When the (0001) surface of MgNi2Cu3 [R-3m] (18.8 Å film) is calculated with HSEsol, the theoretical band gap is 0.0 eV.

We ran PBEsol on Au2Ag2Ga [C2/c] and found that its theoretical band gap is 0.0 eV.

When the (110) HfIrCoIn surface [F-43m] (6.7 Å thick) is calculated with r2SCAN, the theoretical band gap is 0.0 eV.

We ran HSE06 on the (110) MgPtIn surface [F-43m] (6.7 Å thick) and found that its theoretical band gap is 0.0 eV.

When the (010) surface of La3Bi2Te [Immm] (9.8 Å film) is calculated with r2SCAN, the theoretical band gap is 0.0 eV.

When a (10-10)-oriented film of VNi3 (~8 Å thick) is calculated with HSEsol, the theoretical band gap is 0.0 eV.

When Zn2Ga3AlIn2 [C2/m] is calculated with r2SCAN, the theoretical band gap is 0.0 eV.

When the (010) surface of CdHgZnSe3 [Cm] (8.4 Å film) is calculated with HSE06, the theoretical band gap is 2.0 eV.

When the (100) Cd3Zn2SeTe4 surface [Imm2] (8.8 Å thick) is calculated with HISS, the theoretical band gap is 2.5 eV.

We ran LDA on the (110) MgScZnIn surface [F-43m] (21.6 Å thick) and found that its theoretical band gap is 0.0 eV.

When the (001) surface of CaCo4In6 [I-42m] (4.8 Å film) is calculated with r2SCAN, the theoretical band gap is 0.0 eV.

When the (10-10) surface of Mg3VRh4 [R-3m] (3.7 Å film) is calculated with HSE06, the theoretical band gap is 0.0 eV.

When the (11-20) BeZn2SeTe2 surface [P3m1] (4.1 Å thick) is calculated with HSE06, the theoretical band gap is 3.6 eV.

We ran HSE06 on the (110) ordered Ta0.6Nb0.4W surface [P2/m] (9.5 Å thick) and found that its theoretical band gap is 0.0 eV.

We ran HSE06 on Mg3Lu2ScN3O3 [C2/m] and found that its theoretical band gap is 2.0 eV.

We ran HSE06 on the (001) β-ZnMoO4 surface (4.9 Å thick) and found that its theoretical band gap is 4.9 eV. In the lab, ZnMoO4 (P2/c) shows an optical gap of 3.17 eV (at an unstated temperature, by optical absorption, on a powder of microcrystals).

When the (001) YIr4Ga6 surface [I-42m] (9.2 Å thick) is calculated with HISS, the theoretical band gap is 0.0 eV.

When the (100) Ba2TiSe4 surface [I4/mmm] (7.4 Å thick) is calculated with PBEsol (remark: doubtful: the gap is so narrow that the bands may be crossed or inverted), the theoretical band gap is 0.0 eV.

We ran LDA on the (11-20) BaTaRhO6 surface [P312] (10.5 Å thick) (remark: doubtful: the gap is so narrow that the bands may be crossed or inverted) and found that its theoretical band gap is 0.0 eV.

We ran vdW-DF2 on the (11-20) MgCuP surface [P63mc] (3.9 Å thick) and found that its theoretical band gap is 0.2 eV.

We ran PBEsol on ordered Sr0.25Ca0.75O3 [C2] and found that its theoretical band gap is 2.4 eV.

We ran PBEsol on a (001)-oriented film of HfAg (~13 Å thick) and found that its theoretical band gap is 0.0 eV.

When Co2Pt3Cu [P4/mmm] is calculated with PBEsol, the theoretical band gap is 0.0 eV.

When a (001)-oriented film of ErTiGe (~8 Å thick, outermost Er replaced by Y) is calculated with r2SCAN, the theoretical band gap is 0.0 eV.

When the (101) Zr3Ti2Ag surface [P4/mmm] (11.9 Å thick) is calculated with HSE06, the theoretical band gap is 0.0 eV.

When the (100) V3Ru4Ni surface [I4/mmm] (6.3 Å thick) is calculated with HSE06, the theoretical band gap is 0.0 eV.

We ran HSE06 on InGaB4As6 [Cm] and found that its theoretical band gap is 0.9 eV.

When Sc8C2Bi3Pb [Amm2] is calculated with HSE06, the theoretical band gap is 0.0 eV.

We ran vdW-DF3-opt1 on YScIrZn [F-43m] and found that its theoretical band gap is 0.0 eV.

We ran rev-vdW-DF2 on BeSe [P-3m1] and found that its theoretical band gap is 2.9 eV. In the lab, BeSe (F-43m) shows a band gap of 4.2 eV.

We ran r2SCAN+D4 on the (010) surface of Al5NAs4 [Cm] (5.8 Å film) and found that its theoretical band gap is 0.8 eV.

When V6Au [R-3] is calculated with r2SCAN+D3(BJ)-ATM+SOC, the theoretical band gap is 0.0 eV.